Calculated properties

| crystal | symmetry | theory | volume [Å³/atom] | observed |
|---|---|---|---|---|
| orthorhombic Y3ScGa2 | Ibam | r2SCAN meta-GGA | 25.4 | - |
| orthorhombic Sr2MgZn2 | Immm | r2SCAN meta-GGA | 28.9 | - |
| tetragonal Ru2IrGa3 | P4/mmm | r2SCAN meta-GGA | 13.6 | - |
| cubic HfCoRhAl | F-43m | r2SCAN meta-GGA | 14.7 | - |
| cubic Fr2YbAgCl6 | Fm-3m | r2SCAN+rVV10 | 29.6 | - |
| Pt8Zn2Sb | C2/m | r2SCAN meta-GGA | 15.5 | - |
| orthorhombic Ba2ZnF6 | Cmce | r2SCAN meta-GGA | 15.1 | - |
| tetragonal TaV2Al | P4/mmm | r2SCAN meta-GGA | 15.5 | - |
| monoclinic LiNbO3 | C2/c | r2SCAN meta-GGA | 12.0 | LiNbO3 (R3c): volume 10.55 Å³/atom (diffraction) |
| orthorhombic CaScGa | Pnma | r2SCAN meta-GGA | 24.9 | - |
| trigonal AgAl2 | P3m1 | r2SCAN meta-GGA | 16.4 | - |
| rhombohedral YNi8In3 | R3m | r2SCAN meta-GGA | 13.9 | - |
| SrRu2Ga2B | P4/mmm | r2SCAN meta-GGA | 16.7 | - |
| ZrTiPd2Sn2 | Pm | r2SCAN meta-GGA | 20.5 | - |
| monoclinic Ca2(CN2)Cl2 | C2/m | r2SCAN meta-GGA | 18.3 | - |
| monoclinic NaPH2Se2 | C2/m | r2SCAN+rVV10 | 19.8 | - |
| cubic Mn4Co7As6 | Im-3m | r2SCAN meta-GGA | 13.5 | - |
| cubic Li4Ge | P2_13 | r2SCAN meta-GGA | 16.2 | - |
| Ti4Co2Ga5 | P2/m | r2SCAN meta-GGA | 14.8 | - |
| MgNi5Sb | P4/mmm | r2SCAN meta-GGA | 13.3 | - |
| tetragonal ZrPtZn5 | P4/mmm | r2SCAN meta-GGA | 16.6 | - |
| Cu3Ag | P63/mmc | r2SCAN meta-GGA | 12.9 | - |
| orthorhombic TlIO2F2 | Pca2_1 | r2SCAN meta-GGA | 18.8 | - |
| monoclinic TlIn5Se7 | P2_1/m | r2SCAN+rVV10 | 26.0 | volume 25.80 Å³/atom (diffraction) |